Simulation summary

At the PBE+D3(BJ) level, ordered GaSe$_{0.5}$S$_{0.5}$ (R3m) (+2.25% shear strain between [1-100] and [0001]) shows a min. optical phonon freq. at Γ (imag. as negative) of 61.71 cm-1. According to r2SCAN, FeTeO3F (P21/c) has a magnetic moment per atom of 0.0 Bohr magnetons per atom. According to PET-OMat-S (machine-learned potential), beta-GeTe has an atomic volume of 27 Å3/atom. Experimentally, it has a volume of 26.81 Å³/atom (diffraction). At the PET-OMat-S (machine-learned potential) level, InGaAl5As7 (Cm) (-1% uniaxial strain along [010]) shows a strain-induced change in total energy of 0.778 meV/atom and an applied uniaxial stress (σ > 0 for tension) of -1.007 GPa. According to PBEsol, a 2D sheet of Bi1 Ge1 Sb1 Te4 has a unit cell dimension a of 4.220 angstrom, an average nearest-neighbor distance ⟨d$_{NN}$⟩ of 2.966 angstrom and a z$_{max}$ − z$_{min}$ of the atomic positions of 11.01 angstrom. According to LDA, Cd1 Pb3 Te4 (Imma) (-2.4% biaxial strain in the (100) plane, other dimensions held) has a strain-induced change in total energy of 17.30 meV/atom and a mean in-plane normal stress in the tension-positive convention of -4.049 GPa. At the PET-OMat-S (machine-learned potential) level, Cd2MgZnTe4 (Ama2) shows a heat of formation of -0.6 eV atom⁻¹. According to SevenNet-0+D3(BJ) (machine-learned potential), ordered W$_{0.5}$Mo$_{0.5}$S$_{1.5}$Se$_{0.5}$ (Cm) (+1.5% biaxial strain in the (100) plane, other dimensions held) has a strain-induced change in total energy of 6.454 meV/atom and a mean in-plane normal stress in the tension-positive convention of 3.753 GPa. At the PET-OMat-S (machine-learned potential) level, ordered Sc$_{0.5}$Ga$_{0.5}$N (R$\bar{3}$m) (remark: without LO-TO splitting) shows a top zone-centre optical mode of 655 cm-1. At the HSE06 level, Cu3 Nb1 O4 (P$\bar{4}$3m) shows a calculated minimum direct band gap of 2.299 eV. According to PET-OMat-S (machine-learned potential), Hf2Zr4Ni3Pt3Ge6 (P-4m2) has an atomic volume of 18 Å3/atom. At the rigid-ion Morse (force field) level, ZnGe2O5 (P-1) shows a min. optical phonon freq. at Γ (imag. as negative) of 118.0 cm-1. According to PBE, Hf2 O8 Si1 Zr1 (Amm2) has an electron effective mass m* of 1.09 m₀. At the PBE+D3(BJ) level, zinc blende ZnS shows an atomic volume of 20 Å3/atom. As measured, it has a volume of 19.84 Å³/atom (diffraction). According to PBEsol, TiTa6 (R-3) (+2.25% biaxial strain in the (0001) plane) has an atomic volume of 18 Å3/atom. At the PBEsol level, Hf1 Li2 Pb1 Se4 (Pmm2) (at 1 GPa) shows an electron effective mass m* of 0.40 m₀. According to r2SCAN, Mo3 N4 Ta1 (R$\bar{3}$m) (at 3 GPa) has an atomic volume of 10 Å3/atom. At the WC level, As2 Ga3 P1 (Imm2) shows a calculated minimum direct band gap of 0.817 eV. According to SCAN, IrSbS (Pca21) (remark: doubtful: it includes the strain energy of another functional's geometry) has a heat of formation of -0.6 eV atom⁻¹. According to PBE+D3(BJ), BiAlS3 (R3c) has a calculated bandgap of 1.2 eV. At the HSE06@PBE level, Ga1 P2 Y1 (P$\bar{4}$m2) (on the lattice of InGaP2) shows a calculated minimum direct band gap of 1.303 eV. At the MACE-MPA-0 (machine-learned potential) level, Ti7CoSi8 (Pm) (remark: without LO-TO splitting) shows a top zone-centre optical mode of 408 cm-1. According to PBE0, Hf1 Se8 Sn3 (P$\bar{3}$m1) has a calculated bandgap of 1.3 eV. According to GLLB-SC, CuPt-ordered In$_{0.5}$Ga$_{0.5}$P (+1.5% uniaxial strain along [0001], other dimensions held) has an electron effective mass m* of 0.10 m₀. As measured, In0.5Ga0.5P (partially ordered, R3m) has an electron mass of 0.08 m_e (film, from linear shift of interface free-electron to acceptor line in GaAs/In0.5Ga0.5P heterostructure, magneto-photoluminescence).